How well do first-principles methods describe palmierite-type Ba3Nb2O8 (R-3m)?

Lattice constant c. Calculations give 21.44 Å with PBE, 21.28 Å with PBEsol, 21.19 Å with HSE06 and 21.36 Å with r2SCAN. In the lab it is 21.289 Å (diffraction).

Lattice constant a. Calculations give 6.017 Å with PBEsol, 6.136 Å with PBE, 6.062 Å with r2SCAN and 6.093 Å with HSE06. In the lab it is 6.048 Å (diffraction).

Volume. Calculations give 17.43 Å³/atom with r2SCAN, 17.47 Å³/atom with HSE06, 17.13 Å³/atom with r2SCAN+rVV10, 16.35 Å³/atom with LDA, 17.7 Å³/atom with SevenNet-l3i5+D3(BJ) (machine-learned potential), 18.24 Å³/atom with SevenNet-0 (machine-learned potential), 17.32 Å³/atom with rSCAN, 17.92 Å³/atom with PBE, 16.87 Å³/atom with HSEsol, 17.26 Å³/atom with r2SCAN+D3(BJ)-ATM, 17.23 Å³/atom with r2SCAN0, 17.03 Å³/atom with SG4, 16.98 Å³/atom with PBEsol and 17.36 Å³/atom with r2SCANh. Experiment gives 17.29 Å³/atom (diffraction).